Calculated properties

At the DFT (PBE) level, the (11$\bar{2}$0) surface plane of Al2 In1 Sb3 (P3m1) (d$_{slab}$ = 4.4 Å) shows a calculated smallest direct gap of 1.449 eV.
According to HSE06@PBE, O5 Sn2 Zn1 (Cmcm) has a calculated smallest direct gap of 2.709 eV.
At the optB86b-vdW level, ordered WSe$_{1.5}$S$_{0.5}$ (Cm) shows a calculated smallest direct gap of 1.316 eV.
According to HSE06@PBE, C2 Hf1 Si1 (P3m1) has a calculated smallest direct gap of 1.668 eV.
At the DFT (PBEsol) level, the (110) surface plane of Al1 N1 (F$\bar{4}$3m) (d$_{slab}$ = 9.3 Å) shows a calculated smallest direct gap of 2.909 eV. Experimentally, Al1 N1 (F-43m) has a smallest direct gap of 5.93 eV (film, spectroscopic ellipsometry).
According to r2SCAN meta-GGA, the (100) surface plane of Al2 As5 B3 (C2) (d$_{slab}$ = 8.2 Å) has a calculated smallest direct gap of 0.887 eV.
At the HSE06 hybrid DFT level, the (001) surface of SnGeO4 (P21/c) (9.8 Å film) shows a calculated smallest direct gap of 2.230 eV.
According to PBE0@PBE, antifluorite potassium hexachloroplatinate (Fm-3m, no. 225) has a calculated smallest direct gap of 3.877 eV.
At the HSE06@PBE level, a two-dimensional crystal of 2H β-GaSe (1L) shows a calculated smallest direct gap of 2.996 eV. Experiment gives bulk GaSe (P63/mmc) a smallest direct gap of 1.97 eV (powder, diffuse reflectance).
At the DFT-LDA level, the (010) surface plane of Al1 Ga1 P3 Tl1 (Imm2) (d$_{slab}$ = 8.0 Å) shows a calculated smallest direct gap of 1.080 eV.
At the DFT-LDA level, ordered Mg$_{0.6}$Zn$_{0.4}$O (Immm) shows a calculated smallest direct gap of 2.743 eV.
At the PBE+D3(BJ) level, a two-dimensional crystal of Bi1 Sb1 Se1 Te2 (R3m) (2L) shows a calculated smallest direct gap of 0.493 eV.
At the PBE+D3(BJ) level, a two-dimensional crystal of Se2 Sn1 Zn1 (R3m) (1L) shows a calculated smallest direct gap of 1.343 eV.
At the HSE06@PBE level, La1 O3 Y1 (P3m1) shows a calculated smallest direct gap of 6.373 eV.
At the RPBE level, ReSTe (F-43m) (remark: doubtful: the gap is so narrow that the bands may be crossed or inverted) shows a calculated smallest direct gap of 0.706 eV.
At the DFT (PBEsol) level, marcasite-type RuAs2 (Pnnm) shows a calculated smallest direct gap of 0.804 eV.
At the DFT-LDA level, the (0001) surface plane of Ga1 In1 O3 (R$\bar{3}$) (d$_{slab}$ = 14.0 Å) shows a calculated smallest direct gap of 1.831 eV. Experiment gives bulk Ga1 In1 O3 (β-Ga2O3 type, C2/m) a band gap of 3.3 eV (approximate).
According to optB86b-vdW, the (11$\bar{2}$0) surface plane of Al1 B1 N2 (P3m1) (d$_{slab}$ = 8.6 Å) has a calculated smallest direct gap of 2.601 eV.
At the HSE06@PBE level, the (010) surface of CdHgZnTe3 (Imm2) (9.2 Å film) shows a calculated smallest direct gap of 1.720 eV.
According to DFT (PBE), t-ZrO$_{2}$ has a calculated smallest direct gap of 4.199 eV. Measurements on ZrO2 (tetragonal, P42/nmc) find a smallest direct gap of 5.87 eV (film, nanostructure, 5 nm layers in Al2O3 nanolaminate, Al2O3 absorption subtracted, optical transmission and reflection).
At the PBE0@PBE level, a sheet of Ga3TeSe2 (Cm) (1 layer) shows a calculated smallest direct gap of 3.286 eV.
At the PBE0@PBE level, S1 Se1 Sn1 (P3m1) shows a calculated smallest direct gap of 2.256 eV.
According to DFT (PBE), the (11-20) surface of SnSiGe2 (R3m) (8.3 Å film, hydrogen-capped) has a calculated smallest direct gap of 1.162 eV.
At the PBE0@PBE level, wurtzite GaAs shows a calculated smallest direct gap of 1.768 eV. Measurements on GaAs (cubic, F-43m) find a band gap of 1.42 eV (direct).